Simulation summary

DFT (PBEsol) predicts that substitutional Al on the Si site (AlSi) (site 2 of 3) in SnSi2Ge3 [No. 8] (x_Al = 25%) has a unit-cell parameter a of 7.066 Å, a lattice constant b of 12.21 Å, a c-axis lattice parameter of 7.030 Å, an avg. dopant–NN distance (4 neighbors) of 2.500 Å and a relative change in mean atomic volume of 1.503 %.

HSE06@PBE predicts that the (010) surface plane of beta-TaNO [No. 14] (t_film = 7.6 Å) has a calculated min. direct gap of 1.801 eV. Experimentally, bulk TaNO (P21/c) has a smallest direct gap of 2.67 eV (powder, optical).

PBEsol+D3(BJ) gives the (10-10) surface of AgCu2 [P-3m1] (11.7 Å film) a calculated band gap of 0.0 eV.

DFT (PBE) predicts that the (100) surface of Ag2PdO2 [Immm] (9.2 Å film) has an E_surf of 1.1 J/m^2.